First-principles data

Within optB88-vdW, ordered Mg<sub>0.5</sub>Zn<sub>0.5</sub>O [#156] (+0.5% biaxial strain parallel to (0001)) is found to have a volume per atom of 12 Å^3/atom.

Within r2SCAN meta-GGA, Ge<sub>2</sub>Sb<sub>2</sub>Te<sub>5</sub> [#8] is found to have a volume per atom of 32 Å^3/atom.

Within SevenNet-0+D3(BJ) (machine-learned potential), α-Cs<sub>3</sub>Sb<sub>2</sub>Cl<sub>9</sub> [#150] (-2.25% biaxial strain parallel to (11-20)) is found to have a volume per atom of 33 Å^3/atom. Experiment gives unstrained Cs3Sb2Cl9 (P321) a volume of 33.68 Å³/atom (diffraction).

ordered CdBeS<sub>1.5</sub>Te<sub>0.5</sub> [#156] was studied in MACE-MPA-0 (machine-learned potential), where its volume per atom equals 22 Å^3/atom.

ordered Ge<sub>0.5</sub>Si<sub>0.5</sub>O<sub>2</sub> [#173] was studied in SevenNet-0 (machine-learned potential), where its volume per atom equals 17 Å^3/atom.

CaHfAg<sub>2</sub>Sn<sub>4</sub> [#123] (-1.5% uniaxial deformation along [110]) was studied in PET-OMat-S (machine-learned potential), where its volume per atom equals 23 Å^3/atom.

Within PET-OMAD-S (machine-learned potential), wurtzite InSb (+1% biaxial strain parallel to (0001)) is found to have a volume per atom of 35 Å^3/atom. As measured, unstrained InSb (F-43m) has a volume of 33.85 Å³/atom (diffraction).

Within DFT (PBEsol), HfTe2 [Fd-3m] is found to have a volume per atom of 30 Å^3/atom.